Computed values

With r2SCAN, we obtain for B19 PtV a volumetric mass density of 14.25 g/cm³, a ΔE vs. competing phases of -113 meV atom⁻¹, a cohesive energy of the solid of 5.85 eV atom⁻¹ and an electronic DOS g(EF) of 0.48 per eV per atom.
Calculations on interstitial O in ZrTi3As4 (P3m1) with r2SCAN (remark: in a cell of 24 atoms) yield an E_bind (single O interstitial) of 2.02 eV and a relaxation volume Ω_rel of an interstitial oxygen atom of 9.8 Å^3.
Calculations on monoclinic rubidium tellurite (Rb₂TeO₃) (C2/m, #12) with DD-r2SCANH with spin-orbit coupling yield a theoretical Eg of 6.72 eV.
With r2SCAN, we obtain for Hg at infinite dilution in tetragonal ordered Co₃Ge₀.₅Si₀.₅ (P4/mmm, #123) a ΔV per Hg atom of 11.3 Å^3.
Calculations on the (013) surface plane of orthorhombic nickel iridium silicide (NiIrSi) (Pnma, #62) (spin-unpolarized) with r2SCAN yield a workfunction of 5.14 eV.
Calculations on the (01-12) surface of Mg2RhCu3 (R-3m) with r2SCAN yield a workfunction of 4.06 eV.
With r2SCAN, we obtain for monoclinic iron chromium telluride (FeCr₂Te₄) (C2/m, #12) a volumetric mass density of 6.50 g/cm³, a ΔE vs. competing phases of 52 meV atom⁻¹, a cohesive energy of the solid of 3.27 eV atom⁻¹ and an electronic DOS g(EF) of 0.30 per eV per atom.
With the study of a defect (r2SCAN+rVV10, along one configuration coordinate), we obtain for a Na substitutional on Hg (Na_Hg) in cinnabar-type mercury selenide (P3₂21, #154) a defect luminescence FWHM at 300 K of 0.30 eV and a Huang-Rhys factor of the defect of 23.7.
With r2SCAN, we obtain for Hg2MoO3(SeO3) (Pbcm) a high-frequency dielectric constant ε∞ (r2SCAN) of 5.16.
With r2SCAN, we obtain for the (3-2-12) surface of Hf6InN (R-3) a workfunction of 3.75 eV.
With r2SCAN+rVV10, we obtain for hexagonal platinum bismuth antimonide (Pt₂BiSb) (P6̄m2, #187) an E_form of -0.33 eV atom⁻¹.
Calculations on Hg2CdTe2Se (Imm2) with r2SCAN+rVV10 yield a surface energy weighted by Wulff facet area fractions of 0.30 J/m², a fraction of the Wulff shape covered by the predominant {hkl} family of 54 %, an equilibrium crystal shape (ECS) flatness of 1.22, an elongation of the Wulff shape of 1.08, a sphericity Ψ of the equilibrium particle shape of 0.92 and an E_f of a 5 nm nanoparticle of -0.236 eV atom⁻¹.
With r2SCAN+rVV10, we obtain for trigonal Zn₂NiB₃C₁₆N₁₆ (P3m1, #156) a V/N of 15.7 A^3/atom.
Calculations on triclinic Sn₂Si₂O₇ (P1̄, #2) with r2SCAN yield an incompressibility of 102 GPa.
With HSE06, we obtain for tetragonal cadmium beryllium telluride (Cd₄BeTe₅) (I4̄m2, #119) a theoretical smallest valence-to-conduction band separation at the same k-point of 1.83 eV and a theoretical electronic band gap Eg with SOC included of 1.53 eV.
Measurements on LuAsO4 (I41/amd) find a volume of 12.53 Å³/atom (diffraction). With r2SCAN, we obtain for scheelite-type lutetium arsenate a V/N of 11.2 A^3/atom.
Calculations on the (001) surface of Ag16Ge7RuO24 (P1) with r2SCAN yield a surface energy per unit area of 0.69 J/m².
With r2SCAN, we obtain for triclinic Co-Ni compound Co₁₃Ni₂ (P1̄, #2) an energy cost of the most favourable interchange of two atoms of different species of -0.05 eV.
Calculations on orthorhombic magnesium cobalt manganese oxide (MgCo₂Mn₂O₈) (Imm2, #44) with r2SCAN+U yield a shear modulus G of 74 GPa and a Young's modulus of 191 GPa.
With r2SCAN, we obtain for hexagonal Er-Rh-Sn compound ErRhSn (P6̄2m, #189) (remark: 4f levels left out) a theoretical Eg of 0.00 eV.
With r2SCAN+rVV10, we obtain for the (211) surface plane of tetragonal calcium lanthanum sulfide (CaLa₂S₄) (I4̄2d, #122) a surface energy per unit area of 0.91 J/m².
Calculations on hexagonal lanthanum nickel phosphide (La₂Ni₁₂P₇) (P6̄, #174) with r2SCAN yield an incompressibility of 167 GPa.
Experiment gives ScVO4 (I41/amd) a density of 3600 kg/m³. With r2SCAN+rVV10, we obtain for zircon scandium vanadate a volumetric mass density of 3.81 g/cm³, a ΔE vs. competing phases of -81 meV atom⁻¹ and a cohesive energy of the solid of 6.59 eV atom⁻¹.
With r2SCAN, we obtain for orthorhombic Hf-Pd-Au compound HfPdAu₂ (Pmmn, #59) a shear modulus G of 54 GPa and a Young's modulus of 146 GPa.